Formula & Symmetry & Case & Method & Remark & Highest optical phonon frequency at Γ [cm⁻¹] & measured \\
\hline
ZrMoN & P4/nmm & P = 12 GPa & DFT-r2SCAN & without LO-TO splitting & 594 & - \\
tetraarsenic triselenide & R-3m & uniaxial [1-100] strain of +0.75% & r2SCAN+D3(BJ) & without LO-TO splitting & 285 & - \\
KNa2Au3P2 & R-3m & +4.5% shear, axes [1-100] and [0001] & DFT-PBEsol & without LO-TO splitting & 357 & - \\
Hf3RuN4 & Cmmm & - & MACE-MPA-0 (machine-learned potential) & without LO-TO splitting & 443 & - \\
silicon(IV) sulfide & P6322 & - & DFT-r2SCAN & without LO-TO splitting & 628 & SiS2 (bulk chain structure of edge-sharing tetrahedra, Ibam): highest zone-centre phonon 630 cm⁻¹ (Raman) \\
Mg2Hg2S3Se & P3m1 & - & DFT-PBEsol & without LO-TO splitting & 349 & - \\
Nb3Mo5 & Fmmm & - & DFT-HSE06 & without LO-TO splitting & 293 & - \\
Ca2Si3O8 & C2/m & - & rigid-ion Morse (force field) & doubtful: it relaxed to a cell whose proportions differ from the given one's by over 8%; without LO-TO splitting & 955 & - \\
NaBaAgPbSe4 & I-4 & - & SevenNet-0 (machine-learned potential) & without LO-TO splitting & 178 & - \\
Mg2InNbO6 & R3 & at the lattice parameters of Mg2LaNbO6 & MACE-MPA-0 (machine-learned potential) & without LO-TO splitting & 671 & - \\
LiNbO2 & P63/mmc & - & DFT-HSE06 & without LO-TO splitting & 734 & - \\
Ru2AuGa4 & I4/mmm & - & DFT-HSE06 & without LO-TO splitting & 246 & - \\
ScAlN2 & P3m1 & - & DFT-PBEsol & without LO-TO splitting & 662 & - \\
InGa3AlN5 & Imm2 & - & PET-OMat-S (machine-learned potential) & without LO-TO splitting & 713 & - \\
Si4Ge3Sn & Cm & under biaxial strain of -3% in the (001) plane & GFN1-xTB (tight binding) & without LO-TO splitting & 494 & - \\
cubic zirconium(III) nitride & - & - & rVV10 & without LO-TO splitting & 466 & - \\
hexagonal tricobalt nitride & - & uniaxial [0001] strain of -0.75% & DFT-PBEsol & without LO-TO splitting & 595 & - \\
CuIn3As2S2 & P-4m2 & - & HSE12s & without LO-TO splitting & 302 & - \\
MoPt5 & Cmmm & at the lattice parameters of FePt5 & PET-OMat-S (machine-learned potential) & without LO-TO splitting & 197 & - \\
Sr2AlO3H & I4mm & P = 3 GPa & DFT-r2SCAN & without LO-TO splitting & 985 & - \\
Ba2SrH3O3Br3 & R3 & uniaxial ε_[11-20] = +2%, ε_⊥ = 0 & DFT-PBEsol & without LO-TO splitting & 3587 & - \\
MnFeInGa & Pmmm & -3% biaxial strain parallel to (010), zero out-of-plane strain & DFT-HSE06 & without LO-TO splitting & 235 & - \\
TiTeHBr & R3m & - & r2SCAN+D3(BJ) & without LO-TO splitting & 940 & - \\
Ga5N3As2 & R3m & - & SOGGA & without LO-TO splitting & 628 & - \\
ErCoSi & P4/nmm & - & SevenNet-0 (machine-learned potential) & without LO-TO splitting & 355 & - \\
Ti3CN2 & P-3m1 & - & PET-OMAD-S (machine-learned potential) & without LO-TO splitting & 676 & - \\
Be2Mg2Se3Te & R3m & - & DFT-r2SCAN & without LO-TO splitting & 550 & - \\
In7P4As2Sb & R3m & - & PET-OMat-S (machine-learned potential) & without LO-TO splitting & 306 & - \\
CsK2InCl6 & R3 & +2% biaxial strain in the (0001) plane & DFT-PBEsol & without LO-TO splitting & 258 & - \\
Y4AsP2Te & Cmmm & - & DFT-PBEsol & without LO-TO splitting & 269 & - \\
NiRhF6 & R-3 & +1.2% biaxial strain in the (0001) plane & PET-OMat-S (machine-learned potential) & without LO-TO splitting & 590 & - \\
Cs2Mg2PAs & P4mm & - & DFT-PBEsol & without LO-TO splitting & 308 & - \\